1. Rb2SrCd2S4 [C2/m]: r2SCAN formation energy per atom -1.40 eV atom⁻¹
2. Ti6PdSb (titanium palladium antimonide) [Pm-3]: HSE06 (remark: doubtful: it includes the strain energy of another functional's geometry) formation energy per atom -0.40 eV atom⁻¹
3. Hf2GeS4Se2 [Cm]: r2SCAN+rVV10 formation energy per atom -1.21 eV atom⁻¹
4. intermetallic Mg6Ir2Cu [P-3m1]: HSE06 formation energy per atom -0.28 eV atom⁻¹
5. GaSb (gallium antimonide) [R-3m]: HSE06 (remark: doubtful: it includes the strain energy of another functional's geometry) formation energy per atom -0.16 eV atom⁻¹ [lab value: GaSb (F-43m): formation enthalpy = -42 kJ/mol (298 K, thermochemical tables)]
6. MgZn4O5 (magnesium zinc oxide) [I4/m]: RPA@r2SCAN formation energy per atom -1.93 eV atom⁻¹
7. BaAs2InS4 [I222]: HSE06 formation energy per atom -0.65 eV atom⁻¹
8. intermetallic SrIrCuZn [R3m]: PBEsol formation energy per atom -0.16 eV atom⁻¹
9. intermetallic Co2ZnSn [Fm-3m]: r2SCAN formation energy per atom 0.09 eV atom⁻¹
10. Hf2CdC [R3m]: r2SCAN+SOC (remark: doubtful: it includes the strain energy of another functional's geometry) formation energy per atom -0.64 eV atom⁻¹
11. CsTaOBr2Cl2 [C2]: r2SCAN+D3(BJ)-ATM formation energy per atom -2.07 eV atom⁻¹
12. Sn2Se3 (tin selenide) [R-3m]: r2SCAN+rVV10 formation energy per atom -0.43 eV atom⁻¹
13. Ge3S2Se [Immm]: r2SCAN formation energy per atom -0.14 eV atom⁻¹
14. YSeF [P4/nmm]: PBEsol formation energy per atom -2.92 eV atom⁻¹
15. intermetallic CaLa2Hg3 [P4/mmm]: PET-OMAD-S (machine-learned potential) formation energy per atom -0.66 eV atom⁻¹
16. AlGa3Se6 [P1]: PBEsol+D3(BJ) formation energy per atom -0.58 eV atom⁻¹
17. PdAu2Sn4 [R-3m]: LDA (remark: doubtful: it includes the strain energy of another functional's geometry) formation energy per atom -0.26 eV atom⁻¹
18. Os2Ca2SiGeC [Cm]: LDA (remark: doubtful: it includes the strain energy of another functional's geometry) formation energy per atom -0.47 eV atom⁻¹
19. Ca4TeSe3 [R-3m]: PET-OMat-S+D3(BJ) (machine-learned potential) formation energy per atom -1.99 eV atom⁻¹
20. Si6SnC2Ge3 [Fmm2]: PBEsol formation energy per atom 0.29 eV atom⁻¹
21. Sc2MgSi2 (scandium magnesium silicide) [P4/mbm]: LDA formation energy per atom -0.74 eV atom⁻¹
22. intermetallic TiFeCoIn [F-43m]: r2SCAN formation energy per atom -0.06 eV atom⁻¹
23. SnGeSi4 [I-4m2]: PET-OMAD-S (machine-learned potential) formation energy per atom 0.08 eV atom⁻¹
24. Sn2GeS5Se [P3m1]: r2SCAN (remark: doubtful: it includes the strain energy of another functional's geometry) formation energy per atom -0.38 eV atom⁻¹
25. Zn3PCl3 [Pm]: WC formation energy per atom -0.80 eV atom⁻¹
26. intermetallic PdNiSn4 [P4/mmm]: HSE06 formation energy per atom -0.31 eV atom⁻¹
27. intermetallic Rh4CuAl5 [P4/mmm]: LDA (remark: doubtful: it includes the strain energy of another functional's geometry) formation energy per atom -0.93 eV atom⁻¹
28. GaNaSe2S [Cm]: HSE06 formation energy per atom -0.53 eV atom⁻¹
29. Ti3ReNi2 [P4/mmm]: PBEsol formation energy per atom -0.41 eV atom⁻¹
30. CaSc2AlO (calcium scandium aluminum oxide) [P4/mmm]: LDA formation energy per atom -1.56 eV atom⁻¹
31. BaSrLa4Zn2O10 [I422]: PBEsol formation energy per atom -2.86 eV atom⁻¹
32. In3AlN4 (indium aluminum nitride) [R3m]: RPA@r2SCAN formation energy per atom -0.33 eV atom⁻¹